DFT results

Crystal; Symmetry; System; Method; Result; experiment
RbCoGe3O8; No. 5; -; PBE+U; largest spin moment on one atom 3.050 μB; -
Pb2SnSe3; No. 164; at 2 GPa; GGA-PBE; calculated band gap 0.0 eV; Pb2SnSe3 (alloy, Fm-3m): band gap 0.1 eV (film, doped, 2 K, infrared Landau-level magneto-spectroscopy)
HfNbCr2Mo4; P4/mmm; on the lattice of HfNbW2Mo4; GGA-PBEsol; calculated band gap 0.0 eV; -
WMoSe2Te2; No. 156; -0.75% uniaxial strain along [11-20]; rev-vdW-DF2; "hole mass (harmonic mean over directions) 1.214 m_e; energy relative to the unstrained cell 0.632 meV/atom; uniaxial stress, positive in tension -1.129 GPa"; -